Simulation summary

Li₆GeMoO₈ (P2, no. 3), F at the O position (next to 5 Li and 1 Mo), 6.25% F by DFT-PBE -> cell length a 5.072 Å, b-axis lattice constant 6.003 Å, unit-cell parameter c 5.111 Å, average of the 6 shortest interatomic distances from the doping site 2.144 Å, ΔV_atom/V_atom 0.532 %
RhNiAs (P4/nmm, no. 129) by DFT-PBEsol -> density of states within about 0.4 eV of the Fermi energy 0.252 states/eV per atom
HfSnO4 (P21/m) by DFT (LDA) -> cell volume per atom 11.1 Å³ per atom
(100) HfGeO₄ surface (Cmmm, no. 65), 6.6 Å film by PW91 -> conduction band minimum below the vacuum level 6.51 eV
GaAl₄AsP₄ (I4̄, no. 82) by DFT-PBEsol (remark: doubtful) -> average electron effective mass 0.32 mₑ
LiSiNO (Pca2₁, no. 29), neutral antisite Li on the Si sublattice, 32-atom cell, from the pure elements by DFT-PBE -> defect formation energy 8.47 eV
In₃Ga₂AlP₆ (P3m1, no. 156), Hg at the Ga position (site 1 of 2), 1 in 6 by revPBE+D3(BJ) (remark: doubtful: it includes the strain energy of another functional's geometry) -> energy of substitution 1.88 eV
TiS2 (P-3m1), sheet, 1 layer by PBE+D3(BJ) -> formation enthalpy -1.30 eV atom⁻¹
(010) RuNiSi₂ surface (Pmn2₁, no. 31), 10.9 Å film by LAK (remark: doubtful: it includes the strain energy of another functional's geometry) -> surface energy σ 2.64 J/m2
rhombohedral perovskite CsGeBr₃ by DFT-PBE -> calculated largest gap near EF 0.587 eV, calculated occupied-unoccupied gap 0.587 eV
(112̄0) CuInS₂ surface (P6₃/mmc, no. 194), 7.9 Å film by DFT-PBE -> ionization energy 5.77 eV [measured: CuInS2 (I-42d): ionisation energy 5.05 eV]
(111) vacancy-ordered double perovskite Rb₂SnBr₆ surface (Fm3̄m, no. 225), 6.4 Å film by DFT-HSE06 -> conduction band minimum below the vacuum level 4.53 eV
(0001) ilmenite CoTiO₃ surface, 9.2 Å film by DFT-PBEsol -> surface energy σ 0.90 J/m2
Cs₂Al₂S₃O (R3̄m, no. 166) by DFT-PBE -> ρ_calc 3.130 g/cm³, mean NN distance 2.414 Å, cell length a 7.216 Å, unit-cell parameter c 15.25 Å, O–neighbour distance averaged over the 2 closest atoms 1.705 Å, S–neighbour distance averaged over the 2 closest atoms 2.244 Å
ordered Ge₀.₁₂₅Si₀.₈₇₅ (R3, no. 146), neutral Ge vacancy, 32-atom cell, Si-rich by PET-MAD-S 1.6 (machine-learned potential) -> defect formation energy 3.77 eV
ordered Hf₀.₅Zr₀.₅S₂ (P2/m, no. 10), two-dimensional structure, 2 layers by PBE+D3(BJ) -> energy of cleavage 0.42 J/m2
VZn3 (Pm-3m), (111) surface, 8.7 Å film by LDA (VWN) (remark: doubtful: it includes the strain energy of another functional's geometry) -> surface energy σ 2.12 J/m2
Mo₃SeS₅, two-dimensional structure by PW91 (remark: doubtful) -> ionization energy 6.04 eV
ordered Mg₀.₅Zn₀.₅Se (R3m, no. 160) by PET-OMAD-S (machine-learned potential) -> cell volume per atom 24.2 Å³ per atom
(101̄0) NiAs-type CrSb surface, 10.4 Å film by DFT-r2SCAN -> density of states within about 0.2 eV of the Fermi energy 0.337 states/eV per atom, largest atomic spin magnetic moment 3.338 Bohr magnetons
W2MoGe2Si4 (C2/m), (010) surface, 6.9 Å film by DFT-r2SCAN -> density of states within about 0.2 eV of the Fermi energy 0.659 states/eV per atom
(010) RbCuBr₃ surface (Pbcn, no. 60), 6.1 Å film by DFT-r2SCAN (remark: not the ground state) -> net magnetization 0.20 Bohr magnetons per atom
Ta₂CoNiSi₂ (R3m, no. 160), neutral antisite Co on the Ni sublattice, 24-atom cell, from the pure elements by DFT-PBE (remark: doubtful: it includes the strain energy of another functional's geometry) -> defect formation energy -0.82 eV
(001) ReSTe surface (F4̄3m, no. 216), 15.3 Å film by HSE03 -> calculated energy gap 0.00 eV
MoCrAl (I4mm) by SevenNet-l3i5 (machine-learned potential) -> cell volume per atom 14.0 Å³ per atom
SrS, (110)-oriented slab, about 8 Å thick by DFT-PBEsol -> calculated energy gap 2.27 eV
rutile WO2 (P42/mnm) by DFT-PBE -> cell volume per atom 11.3 Å³ per atom [measured: WO2 (P21/c): volume 11.09 Å³/atom (diffraction)]
tolbachite (CuCl₂), two-dimensional structure, 2 layers by PBE0 -> conduction band minimum below the vacuum level 5.17 eV
(010) In₂GaAlSb₄ surface (Cm, no. 8), 6.8 Å film by PW91 (remark: doubtful: it includes the strain energy of another functional's geometry) -> surface energy σ 0.46 J/m2
Sr2CuO3 (Immm), (001) surface, 12.7 Å film by MACE-MPA-0 (machine-learned potential) -> surface energy σ 0.51 J/m2
(101̄0) Zr₂CN surface (R3̄m, no. 166), 5.6 Å film by DFT-PBEsol -> vacuum work function 3.77 eV
(112̄0) GaAlInP₃ surface (P3m1, no. 156), 4.0 Å film by PBEsol+D3(BJ) -> calculated energy gap 1.91 eV